First-principles data

MnOs4Co2Pd (I4/mmm) by PBEsol => density of states within about 0.2 eV of the Fermi level 1.246 states/eV per atom, spin polarisation near the Fermi level -22.87 %, largest spin moment on one atom 2.472 μB
LiLuF4 (LuLF) (P2/c) by SevenNet-0+D3(BJ) (machine-learned potential) => bulk modulus 91 GPa [lab value: LiLuF4 (scheelite, I41/a): bulk modulus 85 GPa (298 K, Birch-Murnaghan fit, synchrotron powder XRD)]
K2CdCl2Br2 (I4/mmm) by PBEsol => electron effective mass 0.44 m_e
Pb2Cd2SSe3 (Cm), 3 GPa by sX-LDA => calculated band gap 0.8 eV
Ti3Co4Al (P4/mmm) by r²SCAN => volume 13 Å³/atom
Zr3Ru2Pt (P4/mmm), (001) plane strained biaxially by +3%, remaining dimensions unchanged by r²SCAN-L => density of states within about 0.2 eV of the Fermi level 0.764 states/eV per atom, energy relative to the unstrained cell 36.84 meV/atom, mean in-plane stress, positive in tension 10.23 GPa
CuAlSe2 (Cm), on the lattice of CuAlS2 by HSE06 => calculated band gap 0.6 eV [lab value: unstrained CuAlSe2 (I-42d): band gap 2.7 eV]
Ca2Au3Ga (R-3m), fixed Ca2Pd3Ga cell by r²SCAN => elastic constant C33 207.3 GPa, elastic constant C44 41.57 GPa, Poisson's ratio (Hill average) 0.353, longitudinal speed of sound in a polycrystal 4.160 km/s, transverse speed of sound in a polycrystal 1.984 km/s, elastic Debye temperature 250.1 K
La2Pt (Pnma) by TPSS (remark: doubtful: it includes the strain energy of another functional's geometry) => formation energy -0.7 eV/atom
CTe2 (carbon ditelluride) (P42/mnm) by r²SCAN+rVV10+SOC => hole mass (harmonic mean over directions) 0.508 m_e
C7H8O2Te (P-1), +1.5% uniaxial strain along [010], other dimensions held by HSEsol (remark: doubtful: a control may not isolate what it is meant to, or may not be quite as described) => calculated smallest direct gap 2.979 eV
WIrO4 (Cmmm), -1% isotropic strain within the (100) plane by LAK => density of states within about 0.2 eV of the Fermi level 0.219 states/eV per atom
Al2TeS (P4/mmm) by r²SCAN (remark: doubtful) => volume 21 Å³/atom
LaHg2Zn (Fm-3m) by PBEsol => density 10.85 g/cm³, mean distance to the nearest neighbour 3.110 Å, lattice constant a 7.183 Å, mean distance from the Zn site to its 8 nearest neighbours 3.110 Å
Sr2Ag2MnO2Se2 (I4/mmm) by SOGGA11 => volume 19 Å³/atom
A15 triniobium aluminide (Pm-3n) by PET-OMat-S (machine-learned potential) => volume 18 Å³/atom
Ga2AlN3 (C222) by PBEsol => calculated band gap 2.5 eV [lab value: Ga2AlN3 (alloy, P63mc): band gap 4.09 eV (film, photoluminescence peak)]
Sc4Fe2O (I4/mmm) by PBEsol => magnetic moment 0.2 μB/atom
Na2SrSe2 (P-3m1), +1% isotropic strain within the (11-20) plane by MACE-MPA-0+D3(BJ) (machine-learned potential) => energy relative to the unstrained cell 1.104 meV/atom, mean in-plane stress, positive in tension 0.644 GPa
NbAl3 (Pmm2) by r²SCAN => density 4.459 g/cm³, mean distance to the nearest neighbour 2.801 Å, lattice constant a 2.801 Å, lattice constant b 4.693 Å, lattice constant c 4.926 Å, shortest distance from Al to another atom 2.801 Å [lab value: NbAl3 (I4/mmm): density 4.54 g/cm³]
rhombohedral LaAlO3 (R-3c), +2% biaxial strain in the (10-10) plane by r²SCAN => volume 11 Å³/atom [lab value: unstrained LaAlO3 (R-3c): volume 10.85 Å³/atom (diffraction)]
Zr3TaMo8 (R3m) by HISS => calculated band gap 0.0 eV
Cu5Co7 (P3m1), on the lattice of Rh5Co7 by HSE06 => magnetic moment 1.1 μB/atom
Au2N4TeSe (P-1), ordered P-1 structure with 100% unlike-atom pairs by HSE06+D3 => volume 26 Å³/atom
Hg3Mg5S7Se (P3m1), +2% isotropic strain within the (0001) plane by r²SCAN => strain normal to the (0001) plane -1.857 %
NbRuCoGa (F-43m) by AM05+SOC => density of states within about 0.2 eV of the Fermi level 0.627 states/eV per atom, largest spin moment on one atom 0.823 μB, largest orbital moment on one atom, in size 0.026 μB
Y2Zn17 (R-3m), -1.2% isotropic strain within the (0001) plane by PBEsol => density of states within about 0.4 eV of the Fermi level 0.233 states/eV per atom, energy relative to the unstrained cell 3.846 meV/atom, mean in-plane stress, positive in tension -2.831 GPa
KMnVF6 (P312), -3% biaxial strain in the (0001) plane by PBEsol => largest spin moment on one atom 4.511 μB, energy relative to the unstrained cell 5.293 meV/atom, mean in-plane stress, positive in tension -2.153 GPa
RbBrCl2 (R-3m), -2% biaxial strain in the (0001) plane by HSE06 => calculated smallest direct gap 4.073 eV, hole mass (harmonic mean over directions) 2.195 m_e, energy relative to the unstrained cell 2.343 meV/atom, mean in-plane stress, positive in tension -0.528 GPa
Pb4SnSe2Te3 (R-3m) by HSE06 => calculated band gap 0.7 eV
In3Al3P2As4 (P3m1) by PBEsol => formation energy -0.3 eV/atom
RuAgF6 (R-3), -2.4% uniaxial strain along [0001] by PBEsol (remark: doubtful) => electron effective mass 1.38 m_e